Calculated properties

Compound	Space group	System	Method	Remark	Result	observed
IrNiSn$_{4}$	P4/mmm	lattice fixed to that of CoNiSn$_{4}$	r2SCAN	-	resistivity at 300 K 9.5 μΩ cm	-
BaMoO4	P21/m	-	PBEsol	-	volume 16.9 Å³ per atom	BaMoO4 (I41/a): volume = 16.67 Å³/atom (298 K, diffraction)
CrNiAuPd	Pmmm	-	PBEsol	-	density of states within about 0.4 eV of the Fermi level 1.004 states/eV per atom; spin polarisation near the Fermi level 75.67 %; highest zone-centre vibration of the computed cell 264.9 cm⁻¹; largest spin moment on one atom 3.015 μB; energy of mixing from CrAu2Pd and CrNi2Pd in the P4/mmm structure 36.54 meV/atom	-
Mg$_{2}$Mn$_{2}$SeTe$_{3}$	P-4m2	lattice fixed to that of Mg$_{2}$Zn$_{2}$SeTe$_{3}$	r²SCANh	-	calculated band gap 1.94 eV	-
K$_{3}$AlGa$_{2}$Sb$_{3}$H$_{3}$	Cm	-	MACE-MPA-0+D3(BJ) (machine-learned potential)	-	shear modulus (Hill average) 14.62 GPa; Young's modulus (Hill average) 37.20 GPa; highest zone-centre vibration of the computed cell 1514 cm⁻¹; energy of mixing from KAlSbH and KGaSbH in the R3m structure 2.041 meV/atom; Poisson's ratio (Hill average) 0.273; longitudinal speed of sound in a polycrystal 3.576 km/s	-
InB$_{4}$P$_{5}$	R3m	-	PBEsol	-	lowest optical phonon at the zone centre (negative if imaginary) 31.27 cm⁻¹	-
La$_{2}$Pd$_{2}$SnAs	P-6m2	at p = 2 GPa	r2SCAN	-	lowest optical phonon at the zone centre (negative if imaginary) 28.15 cm⁻¹	-
NaLa2CsTe4	P2/m	-	vdW-DF3-opt2	doubtful	mean electron mass 0.55 electron masses	-
SrZrPd2	P4/mmm	-	PBEsol+SOC	-	density of states within about 0.2 eV of the Fermi level 0.664 states/eV per atom	-
AgSbS	Pmn2$_{1}$	-	PET-OMat-S (machine-learned potential)	-	bulk modulus 56 GPa	-
LuCuSi	P6$_{3}$mc	-	HSE06	-	calculated band gap 0.00 eV	-
BaSnN2	I-42d	-	PBEsol+D3(BJ)	-	hole mass (harmonic mean over directions) 1.148 m_e	-
V6RhGa	Pm-3	-	LDA	-	density of states within about 0.2 eV of the Fermi level 1.093 states/eV per atom	-
BaMg2AgSi	I4mm	-	r²SCAN+SOC	-	density of states within about 0.2 eV of the Fermi level 0.414 states/eV per atom	-
zinc-blende AlAs	F-43m	+0.75% biaxial strain in the (110) plane	evGW0@r²SCAN	-	calculated band gap 2.20 eV	unstrained AlAs (F-43m): band gap = 2.16 eV (approximate)
In2Al3As3P2	Imm2	-	HSE06	-	calculated smallest direct gap 1.922 eV	-